Calculated properties

Heusler SnMnRh2 by MACE-MPA-0 (a learned potential that was trained on PBE), at its own relaxed structure and not DFT's => average volume per atom 16 A^3/atom; vs experimental value: volume = 15.20 Å³/atom (diffraction)
ceria (CeO2) by PET-OMATPES (a learned potential that was trained on r2SCAN), at its own relaxed structure and not DFT's => average volume per atom 13 A^3/atom; vs experimental value: volume = 13.19 Å³/atom (295 K, diffraction)
α-P4S3 by PBE0 (remark: it relaxed far from the starting structure) => average volume per atom 33 A^3/atom; vs experimental value: volume = 24.29 Å³/atom (diffraction)
hexagonal Sn3Y5 in P63/mcm by rVV10 => average volume per atom 29 A^3/atom; vs experimental value: volume = 28.03 Å³/atom (diffraction)
LiCrGe2O6 in P21/c by PBE0 => average volume per atom 11 A^3/atom; vs experimental value: volume = 10.79 Å³/atom (295 K, diffraction)
cubic Al20V2La in Fd-3m by r2SCAN+D3 => average volume per atom 16 A^3/atom; vs experimental value: volume = 16.99 Å³/atom (293 K, diffraction)
tetragonal MoCdTeO6 in P-421m by PBE => average volume per atom 15 A^3/atom; vs experimental value: volume = 14.05 Å³/atom (diffraction)
CeIn3 in Pm-3m by r2SCAN+rVV10 => average volume per atom 25 A^3/atom; vs experimental value: volume = 25.80 Å³/atom (diffraction)
marcasite-type OsP2 in Pnnm by vdW-DF3-opt2 => average volume per atom 15 A^3/atom; vs experimental value: volume = 14.45 Å³/atom (120 K, diffraction)
RbAuI3 in C2/m by PBEsol => average volume per atom 39 A^3/atom; vs experimental value: volume = 40.85 Å³/atom (295 K, diffraction)
cubic V2CuS4 in Fd-3m by BEEF-vdW => average volume per atom 18 A^3/atom
AuCu3-type Pd3La by vdW-DF-cx => average volume per atom 18 A^3/atom; vs experimental value: volume = 18.89 Å³/atom (diffraction)
C15 Cr2Nb by PBE => average volume per atom 14 A^3/atom; vs experimental value: volume = 14.13 Å³/atom (diffraction)
C15 Rh2Lu in Fd-3m by MS2 => average volume per atom 17 A^3/atom; vs experimental value: volume = 16.99 Å³/atom (diffraction)
orthorhombic Ni12LaB6 in Cmc21 by r2SCAN+rVV10 => average volume per atom 10 A^3/atom; vs experimental value: volume = 10.37 Å³/atom (diffraction)
LiAlSi2O6 in C2/c by PBE+D3 => average volume per atom 10 A^3/atom; vs experimental value: volume = 9.71 Å³/atom (293 K, diffraction)
monoclinic LaCsP4O12 in P21 by BLYP => average volume per atom 17 A^3/atom; vs experimental value: volume = 16.23 Å³/atom (293 K, diffraction)
A15 IrTi3 by B3LYP => average volume per atom 16 A^3/atom; vs experimental value: volume = 15.64 Å³/atom (diffraction)
cubic Li in Im-3m by r2SCAN0 => average volume per atom 21 A^3/atom; vs experimental value: volume = 21.05 Å³/atom (20 K, diffraction)
tetragonal ZnBr2 in I41/acd by r2SCAN+D3 => average volume per atom 29 A^3/atom; vs experimental value: volume = 29.42 Å³/atom (diffraction)
LiEuPSe4 in Ama2 by BEEF-vdW => average volume per atom 27 A^3/atom
monoclinic K2Si2O5 in Cc by LDA => average volume per atom 15 A^3/atom; vs experimental value: volume = 15.15 Å³/atom (150 K, diffraction)
hexagonal Ni12Yb2P7 in P-6 by r2SCAN+D3 => average volume per atom 12 A^3/atom; vs experimental value: volume = 12.36 Å³/atom (diffraction)
gamma-Ni2SiO4 by r2SCAN+U => average volume per atom 9 A^3/atom; vs experimental value: volume = 9.30 Å³/atom (296 K, diffraction)